At the PBEsol level, a neutral missing lithium atom (v_Li) (site 4 of 6) in Li6SbAsO8 [P2] (relative to the pure elements, supercell of 32 atoms) shows an E_f of 4.87 eV.

According to MACE-MPA-0 (machine-learned potential), the zinc blende BP (1 1 0) surface [F-43m] (t_film = 11.3 Å) has a surface energy γ of 1.70 J/m².

According to rVV10, an isolated sheet of MoSeTe [R3m] (1 layer thick) (remark: doubtful) has an ionization energy of 5.59 eV.

According to PBEsol, the GeSc2SeTe3 (0 1 0) surface [Imm2] (t_film = 5.8 Å) has a calculated lowest direct bandgap of 0.928 eV.

At the rSCAN level, the rock salt ZrC (0 0 1) surface [Fm-3m] (t_film = 14.0 Å) shows a calculated bandgap energy of 0.00 eV.

According to PBE, the PbCdSSe (11-20) surface [R3m] (t_film = 4.1 Å) has an ionization energy of 5.16 eV.

At the PBEsol level, HfMoZrTiO8 [P2] shows a mean Hf–neighbor distance (6 nearest neighbors) of 2.057 Å and a mean Mo–neighbor distance (6 nearest neighbors) of 2.005 Å.

According to PBEsol, the Li2CdSnGe2 (11-20) surface [R3m] (t_film = 6.7 Å) has a surface energy γ of 0.61 J/m².

According to PBEsol, HgZnSeTe [P3m1] (remark: without LO-TO splitting) has a highest phonon wavenumber at q = 0 (without LO–TO splitting) of 207 cm^-1.

According to PW91, CsKAg4Cl4IBr [Pm] (remark: doubtful: it includes the strain energy of another functional's geometry) has a ΔE_mix vs. Pm Cs2Ag4Cl4IBr and Pm K2Ag4Cl4IBr of 2.933 meV per atom.

According to HSE06@PBE, Y2O2Te [I4/mmm] has a calculated bandgap energy of 1.76 eV.

According to LDA, a neutral missing nitrogen atom (v_N) in LiNO3 [R-3c] (40-atom supercell) has a calculated largest energy gap near the Fermi level of 1.116 eV and a calculated energy separation between the highest filled and lowest empty states of 0.884 eV.

According to SevenNet-l3i5 (machine-learned potential), the ordered PdTe0.5Se1.5 (1 0 0) surface [P2_1] (t_film = 18.2 Å) has a surface energy γ of 0.23 J/m².

At the PBE0@PBE level, the B2AlN3 (1 0 0) surface [I-4m2] (t_film = 6.8 Å) shows a conduction band minimum below the vacuum level of 3.27 eV.

At the PBEsol level, WC-type NbN (with -0.8% equibiaxial strain applied parallel to (0001)) shows a N(E) within ~0.4 eV of E_F of 0.125 states/eV per atom.

At the PBEsol level, Sr4Hf2ZrTiO12 [P4/m] (remark: doubtful) shows a CBM effective mass of 0.74 mₑ.

According to PBE, Al4Sb3N [P-43m] has a volume of 23.5 Å3/atom.

According to PBE+D3(BJ), Ga3Al2As5 [Cm] has a volume of 23.0 Å3/atom.

At the r²SCAN+D3(BJ) level, a film with its surfaces parallel to the (110) planes of CdO (approximately 8 Å thick) (remark: doubtful) shows a N(E) within ~0.2 eV of E_F of 0.107 states/eV per atom.

According to PBE, the ordered Ge0.25Si0.75 (0 1 0) surface [P2_1/m] (7.8 Å thick hydrogen-passivated film) has a slab thickness between the outermost non-H nuclei of 5.956 Å and a minimum pair distance r_min (H atoms omitted) of 2.356 Å.

At the PET-OMat-S (machine-learned potential) level, ordered AlSb0.5As0.5 [Pmn2_1] shows an E_form of -0.29 eV per atom.

According to PBE, a phosphorus atom occupying a sulfur lattice site (P_S) (next to 2 Cd and 2 Zn) in Cd2ZnS3 [Imm2] (site fraction 1/15) has a calculated largest energy gap near the Fermi level of 1.095 eV and a calculated energy separation between the highest filled and lowest empty states of 0.000 eV.

At the optB88-vdW level, a copper atom occupying a nickel lattice site (Cu_Ni) (4-fold site) in Ni3S4 [I4_1/amd] (site fraction 1/12) (remark: doubtful: it includes the strain energy of another functional's geometry) shows a substitution energy of 0.48 eV.

At the PBE level, the Al2CS (11-20) surface [R3m] (t_film = 5.2 Å) shows a surface energy γ of 1.30 J/m².

At the MACE-MPA-0 (machine-learned potential) level, the half-Heusler TiNiSi (1 1 0) surface (t_film = 7.8 Å) shows a surface energy γ of 2.03 J/m².

According to PBE, zinc blende BN has an ε_s of 6.9. In the lab, BN (F-43m) shows a static permittivity of 7.1 (cubic, 300 K, IR reflectivity).

According to LDA, an isolated sheet of orthorhombic GeSe (1 layer thick) has an ionization energy of 4.81 eV. Experiment gives GeSe (orthorhombic (GeS-type, Pnma)) an ionisation energy of 5.47 eV (photoemission).

According to AM05, Hf substituting for Ta (6-fold site) in Ta2VN3 [P-6] (25% Hf) has a N(E) within ~0.4 eV of E_F of 0.192 states/eV per atom.

At the WC level, a neutral O vacancy (site 1 of 4) in Sn2GeSiO8 [Cmm2] (24-atom cell) shows a calculated largest energy gap near the Fermi level of 2.048 eV and a calculated energy separation between the highest filled and lowest empty states of 2.048 eV.

According to r²SCAN+rVV10, a neutral missing oxygen atom (v_O) in ZnCr2O4 [I4_1/amd] (28-atom supercell) has a total spin moment m_s of the cell of 0.000 μB and a largest local magnetic moment (spin contribution) of 2.440 μB.

At the HSE06@PBE level, a sheet of SnGeSb4Te8 [P2/m] (2 layers) shows a calculated bandgap energy of 0.59 eV.

At the LDA level, an isolated sheet of 2H-WSSe (thickness of 2 layers) (remark: doubtful) shows a conduction band minimum below the vacuum level of 4.95 eV.